MnFeNi6 [P4/mmm], -1.2% biaxial strain in the (001) plane | PBEsol | magnetic moment 1.2 μB per atom
ZrTiSeS3O2, ultrathin sheet, under an in-plane biaxial strain of +1% | PBEsol | mean distance to the nearest neighbour 2.064 Å | height between the outermost atoms 6.055 Å | shortest distance from O to its first shell of neighbours 1.730 Å | longest distance from O to its first shell of neighbours 1.859 Å
orthorhombic Sr6SiGeO2 [Pmma], +0.8% (001) biaxial strain | PBE (remark: doubtful: the gap is so narrow that the bands may be inverted) | electron effective mass 0.11 electron masses
orthorhombic manganese disulfide [Pnnm], +3% (001) biaxial strain | RPBE | largest spin moment on one atom 1.476 μB; vs observed: unstrained MnS2 (pyrite, Pa-3): ordered moment 5 μB (for Mn)
hexagonal CaMg4Y [P-6m2] | PBEsol | lattice constant a 6.094 Å | lattice constant c 9.820 Å | density 2.378 g/cm³ | mean distance to the nearest neighbour 3.169 Å | shortest distance from Y to its first shell of neighbours 3.529 Å | longest distance from Y to its first shell of neighbours 3.739 Å
3R-copper indium oxide | PBEsol+D3 | volume 14 Å³ per atom; vs observed: volume 13.60 Å³/atom (diffraction)
tetragonal Sn2CdZnO4 [P4/mmm] | SevenNet-l3i5 (machine-learned potential) | bulk modulus 130 GPa
tetragonal Nb2RuCu [P4mm] | PET-OMat-S (machine-learned potential) | elastic constant C44 80.70 GPa | Poisson's ratio (Hill average) 0.370
monoclinic Ni3AuCu2Sn2 [Pm], under biaxial strain of +2.4% in the (001) plane, other dimensions fixed | revPBE | density of states within about 0.2 eV of the Fermi level 0.612 states/eV per atom | energy relative to the unstrained cell 14.68 meV/atom | mean in-plane stress, positive in tension 5.938 GPa
tetragonal Pb2HfSnO6 [P4mm], P4mm-type order, 33% pairs of dissimilar atoms | r2SCAN | calculated band gap 2.9 eV
orthorhombic Mg2ZnHgSTe3 [Pmm2], under biaxial strain of +1% in the (001) plane, other dimensions fixed | PBEsol | electron effective mass 0.10 electron masses
rhombohedral sodium hexafluoroarsenate [R-3] | r2SCAN | volume 12 Å³ per atom
In3Al2GaSe4Te2, ultrathin sheet, uniaxial strain of +0.75% parallel to the shortest primitive vector | PBEsol | electron effective mass 0.21 electron masses
trigonal InGa2P3 [P3m1], +1.5% (0001) biaxial strain | GFN1-xTB (tight binding) | energy relative to the unstrained cell 4.486 meV/atom | mean in-plane stress, positive in tension 2.006 GPa
rhombohedral Ti2NbTa2C5 [R3m], -2% uniaxial strain parallel to [0001] | PBEsol | density of states within about 0.2 eV of the Fermi level 0.320 states/eV per atom | energy relative to the unstrained cell 6.355 meV/atom | uniaxial stress, positive in tension -9.457 GPa
BiI3 [P-31m] | PET-OMAD-S+D3(BJ) (machine-learned potential) | volume 38 Å³ per atom; vs observed: BiI3 (R-3): volume 42.23 Å³/atom (diffraction)
tetragonal ordered Ta2.5Nb0.5Sb [P-4m2], +2% (001) biaxial strain | PBE | density of states within about 0.2 eV of the Fermi level 0.421 states/eV per atom | energy relative to the unstrained cell 17.29 meV/atom | mean in-plane stress, positive in tension 7.258 GPa
NiCu4 [C2/m], -3% biaxial strain in the (001) plane | PBE | longest distance from Ni to its first shell of neighbours 2.565 Å | strain normal to the (001) plane 3.526 %
Mg2SiSe6S, sheet, +1.5% biaxial strain in its plane | PW91 (remark: doubtful: the cells may differ in a second way, such as a distortion that only some of them made, so their differences needn't come from the stated change) | electron affinity 5.3 eV
orthorhombic tritungsten carbide [Pnma], -2.4% (010) biaxial strain | PBEsol | volume 13 Å³ per atom
TlGaTe2 [I4/mcm], -3% uniaxial strain along [001] | PBEsol | mean transverse strain 0.925 %
In3Al2As5 [Cm], -1.5% biaxial strain in the (001) plane | r2SCAN | energy relative to the unstrained cell 4.250 meV/atom | mean in-plane stress, positive in tension -1.741 GPa
tetragonal BST50 [P4/mmm], +2.4% (100) biaxial strain | rigid-ion Morse (force field) | energy relative to the unstrained cell 9.349 meV/atom | mean in-plane stress, positive in tension 4.849 GPa
tetragonal B2S2Te [I4_1md], at 3 GPa | PBEsol | calculated smallest direct gap 1.731 eV